Computed values

* PbMnTiO$_4$ (I4mm): rev-vdW-DF2 magnetic moment 0.43 μB per atom
* CuC$_2$N$_2$Se$_2$ (P$\bar{1}$), in the unit cell of CuC$_2$N$_2$S$_2$: PBE+D3(BJ) magnetic moment 0.13 μB per atom
* BaVOF4 (Fdd2): r2SCAN magnetic moment 0.14 μB per atom
* L10 FePd (P4/mmm): SCAN magnetic moment 1.72 μB per atom; vs observed: Fe0.5Pd0.5 (alloy, Fm-3m): saturation moment per atom = 1.586 μB
* FeNiB$_2$ (Amm2), under uniaxial strain of +2% in the [010] direction: vdW-DF-C09 magnetic moment 0.24 μB per atom
* SrMn2P2O10 (Fddd): r2SCAN magnetic moment 0.40 μB per atom
* Cu$_2$ZnSnO$_4$ (P$\bar{3}$m1), 8 GPa: r2SCAN magnetic moment 0.07 μB per atom
* ScGdO3 (P3m1): PBEsol magnetic moment 1.40 μB per atom
* TiReS$_3$Se (P3m1), (0001) in-plane biaxial strain of -3%: LDA magnetic moment 0.00 μB per atom
* MnBi2Se2Te2 (R3m): r2SCAN+rVV10 magnetic moment 0.71 μB per atom
* K3CrF7 (P4/mbm), spins ferromagnetic: PBE magnetic moment 0.18 μB per atom
* La$_2$FeScO$_6$ (P4/mmm), 20 GPa: PBE magnetic moment 0.24 μB per atom